| Formula | Space group | experiment | Functional | Result |
|---|---|---|---|---|
| cubic perovskite barium lithium fluoride | - | - | GGA-PBE | electronic permittivity 2.59 |
| InBa2SbSe5 | Cmc21 | - | r2SCANh | formation energy -1.43 eV/atom |
| L12 PdAu3 | Pm-3m | - | revTPSS | lattice constant a 4.026 Å |
| zinc antimonate (ZnSb2O6) | P42/mnm | volume = 11.19 Å³/atom (diffraction) | r²SCAN | volume 11.3 Å³/atom |